Benchmark for Ba2La2ZnW2O12 (R-3)

Static dielectric constant. Calculations give 26.6 with r2SCAN. Measurements give 21.6 (polycrystal, 98% dense, Hakki-Coleman microwave resonator).

Band gap. Calculations give 3.19 eV with PBEsol, 4.53 eV with HSE03, 3.65 eV with r2SCAN, 3.34 eV with OFR2, 5.21 eV with GW (G0W0@r²SCAN), 3.29 eV with WC, 4.75 eV with HSE06 and 3.70 eV with SCAN. In the lab it is 3.75 eV (powder, diffuse reflectance).